{"compound": "rhombohedral vanadium tantalum carbide (VTaC₂)", "space_group": "R-3m, #166", "method": "DFT-PBE", "density of states N(E) averaged over approximately EF ± 0.2 eV [states/eV per atom]": 0.478}
{"compound": "Au2CuSn", "space_group": "Pmm2", "method": "DFT-PBEsol", "density of states N(E) averaged over approximately EF ± 0.2 eV [states/eV per atom]": 0.289}
{"compound": "tetragonal intermetallic IrRh₂Al", "space_group": "P4/mmm, #123", "system": "fixed IrCo₂Al cell", "method": "DFT-PBE", "density of states N(E) averaged over approximately EF ± 0.2 eV [states/eV per atom]": 0.951, "mean Fermi velocity ⟨vF⟩ [10⁵ m/s]": 3.799}
{"compound": "monoclinic intermetallic AlW₇", "space_group": "P2/m, #10", "method": "optB88-vdW", "density of states N(E) averaged over approximately EF ± 0.2 eV [states/eV per atom]": 0.496}
{"compound": "calcite-type ferric borate", "system": "+0.8% axial strain in the [0001] direction", "method": "DFT (LDA)", "remark": "not the ground state", "density of states N(E) averaged over approximately EF ± 0.2 eV [states/eV per atom]": 0.382, "spin polarization around the Fermi energy [%]": -27.11, "largest local magnetic moment (spin contribution) [μ_B]": 4.178, "measured": "unstrained FeBO3 (R-3c): ordered moment 4.7 μB (for Fe, 77 K)"}
{"compound": "tetragonal strontium manganese iron oxide (Sr₂MnFeO₆)", "space_group": "P4/mmm, #123", "system": "biaxially strained by -0.8% in the (100) plane", "method": "DFT-PBEsol", "density of states N(E) averaged over approximately EF ± 0.2 eV [states/eV per atom]": 0.313, "spin polarization around the Fermi energy [%]": 29.13, "largest local magnetic moment (spin contribution) [μ_B]": 2.783, "energy relative to the unstrained structure [meV/atom]": 1.761, "half-trace of the in-plane stress tensor (compression negative) [GPa]": -2.884}
{"compound": "tin molybdenum sulfide (SnMoS₄)", "system": "2D sheet, under an in-plane biaxial strain of +1%", "method": "DFT-PBE", "density of states N(E) averaged over approximately EF ± 0.2 eV [states/eV per atom]": 0.396, "energy relative to the unstrained structure [meV/atom]": 1.805, "mean in-plane stress (σxx + σyy)/2 (negative in compression) [N/m]": 0.827}
{"compound": "cubic BFO (BiFeO₃)", "space_group": "Pm-3m, #221", "method": "DFT-PBEsol", "density of states N(E) averaged over approximately EF ± 0.2 eV [states/eV per atom]": 0.522, "spin polarization around the Fermi energy [%]": -62.49, "largest local magnetic moment (spin contribution) [μ_B]": 2.238, "relative total energy (C2/m phase taken as zero) [meV/atom]": 67.72, "measured": "BiFeO3 (rhombohedrally distorted perovskite, R3c): ordered moment 4.11 μB (single crystal, for Fe)"}
{"compound": "V2NbN3", "space_group": "P-6m2", "method": "DFT-PBE", "remark": "doubtful", "density of states N(E) averaged over approximately EF ± 0.2 eV [states/eV per atom]": 0.164}
{"compound": "trigonal hafnium zirconium titanium nitride (HfZrTiN₃)", "space_group": "P3m1, #156", "system": "biaxially strained by +0.75% in the (0001) plane", "method": "DFT-PBE", "density of states N(E) averaged over approximately EF ± 0.2 eV [states/eV per atom]": 0.362, "energy relative to the unstrained structure [meV/atom]": 1.645, "half-trace of the in-plane stress tensor (compression negative) [GPa]": 3.293}
{"compound": "Cu3Au-type TaIr₃", "system": "biaxially strained by +2.25% in the (001) plane, cell otherwise fixed", "method": "DFT-PBEsol", "density of states N(E) averaged over approximately EF ± 0.2 eV [states/eV per atom]": 0.392, "mean Fermi velocity ⟨vF⟩ [10⁵ m/s]": 5.789, "energy relative to the unstrained structure [meV/atom]": 35.23, "half-trace of the in-plane stress tensor (compression negative) [GPa]": 16.36}
{"compound": "Ba2SnPbO6", "space_group": "P4/mmm", "system": "at 4 GPa", "method": "DFT (r2SCAN)", "remark": "doubtful", "density of states N(E) averaged over approximately EF ± 0.2 eV [states/eV per atom]": 0.010}
{"compound": "tetragonal tin zinc oxide (SnZnO₂)", "space_group": "P-4m2, #115", "method": "PBE+U", "density of states N(E) averaged over approximately EF ± 0.2 eV [states/eV per atom]": 0.056}
{"compound": "rhombohedral intermetallic Pd₃Zn", "space_group": "R-3m, #166", "system": "fixed Cu₃Zn cell", "method": "MS2", "density of states N(E) averaged over approximately EF ± 0.2 eV [states/eV per atom]": 0.668, "mean Fermi velocity ⟨vF⟩ [10⁵ m/s]": 4.964}
{"compound": "orthorhombic zirconium hafnium silicide (ZrHf₃Si₄)", "space_group": "Pmm2, #25", "system": "at a pressure of 12 GPa", "method": "DFT (r2SCAN)", "density of states N(E) averaged over approximately EF ± 0.2 eV [states/eV per atom]": 0.374}
{"compound": "monoclinic barium calcium silicide (BaCaSi₄)", "space_group": "P2/m, #10", "method": "DFT-PBEsol", "density of states N(E) averaged over approximately EF ± 0.2 eV [states/eV per atom]": 0.230}
{"compound": "tetragonal zinc bismuth titanium oxide (ZnBi₂TiO₆)", "space_group": "P4/mmm, #123", "method": "DFT (r2SCAN)", "density of states N(E) averaged over approximately EF ± 0.2 eV [states/eV per atom]": 0.053}
{"compound": "tetragonal barium manganese cobalt oxide (Ba₂MnCoO₆)", "space_group": "P4/mmm, #123", "method": "revPBE", "density of states N(E) averaged over approximately EF ± 0.2 eV [states/eV per atom]": 0.628, "spin polarization around the Fermi energy [%]": 24.61, "largest local magnetic moment (spin contribution) [μ_B]": 2.491}
{"compound": "monoclinic tantalum bromide (Ta₂Br)", "space_group": "C2/m, #12", "method": "DFT-PBE", "density of states N(E) averaged over approximately EF ± 0.2 eV [states/eV per atom]": 0.773, "mean Fermi velocity ⟨vF⟩ [10⁵ m/s]": 3.701}
{"compound": "tetragonal Si₂Bi₂O", "space_group": "I4/mmm, #139", "system": "fixed Si₂Sb₂O cell", "method": "rSCAN", "density of states N(E) averaged over approximately EF ± 0.2 eV [states/eV per atom]": 0.290}
{"compound": "tetragonal intermetallic SrAl₄", "space_group": "I4/mmm, #139", "system": "+1.5% axial strain in the [001] direction", "method": "DFT (r2SCAN)", "remark": "doubtful", "density of states N(E) averaged over approximately EF ± 0.2 eV [states/eV per atom]": 0.228}
{"compound": "tetragonal Na₂Mn₂AsBi", "space_group": "P4mm, #99", "method": "DFT (r2SCAN)", "density of states N(E) averaged over approximately EF ± 0.2 eV [states/eV per atom]": 0.442, "spin polarization around the Fermi energy [%]": -38.86, "largest local magnetic moment (spin contribution) [μ_B]": 3.971}
{"compound": "rock salt zirconium monocarbide", "space_group": "Fm-3m, #225", "method": "DFT-PBE", "density of states N(E) averaged over approximately EF ± 0.2 eV [states/eV per atom]": 0.152, "mean Fermi velocity ⟨vF⟩ [10⁵ m/s]": 5.634}
{"compound": "cubic praseodymium oxide (PrO₂)", "space_group": "Fm-3m, #225", "method": "DFT (LDA)", "density of states N(E) averaged over approximately EF ± 0.2 eV [states/eV per atom]": 3.583, "mean Fermi velocity ⟨vF⟩ [10⁵ m/s]": 0.256}
{"compound": "trigonal niobium molybdenum nitride (NbMoN₂)", "space_group": "P-3m1, #164", "system": "+4.5% [1-100]/[0001] shear strain", "method": "LDA (VWN)", "density of states N(E) averaged over approximately EF ± 0.2 eV [states/eV per atom]": 0.389}
{"compound": "cubic intermetallic CuAl₃", "space_group": "Pm-3m, #221", "method": "DFT-PBE", "density of states N(E) averaged over approximately EF ± 0.2 eV [states/eV per atom]": 0.360, "mean Fermi velocity ⟨vF⟩ [10⁵ m/s]": 12.24, "ħω_p (directional average) [eV]": 10.53, "bulk resistivity × MFP, directional mean [10⁻¹⁶ Ω m²]": 6.109}
{"compound": "orthorhombic hafnium vanadium boride (HfVB₂)", "space_group": "Pmc2₁, #26", "method": "DFT-PBEsol", "density of states N(E) averaged over approximately EF ± 0.2 eV [states/eV per atom]": 0.376}
{"compound": "CuCo7", "space_group": "P4/mmm", "method": "DFT-PBEsol", "density of states N(E) averaged over approximately EF ± 0.2 eV [states/eV per atom]": 1.126, "spin polarization around the Fermi energy [%]": -73.90, "largest local magnetic moment (spin contribution) [μ_B]": 1.647}
{"compound": "tetragonal gallium indium nitride (GaInN₂)", "space_group": "P4/mmm, #123", "method": "optB86b-vdW", "remark": "doubtful", "density of states N(E) averaged over approximately EF ± 0.2 eV [states/eV per atom]": 0.123}
{"compound": "L21 ScPd₂In", "method": "DFT-PBEsol", "density of states N(E) averaged over approximately EF ± 0.2 eV [states/eV per atom]": 0.508, "mean Fermi velocity ⟨vF⟩ [10⁵ m/s]": 6.428}
{"compound": "orthorhombic tantalum tungsten nitride (Ta₃W₂N₅)", "space_group": "Amm2, #38", "method": "DFT (r2SCAN)", "density of states N(E) averaged over approximately EF ± 0.2 eV [states/eV per atom]": 0.344}
{"compound": "rhombohedral Ga₂PSb", "space_group": "R3m, #160", "method": "DFT-PBEsol", "remark": "doubtful", "density of states N(E) averaged over approximately EF ± 0.2 eV [states/eV per atom]": 0.034}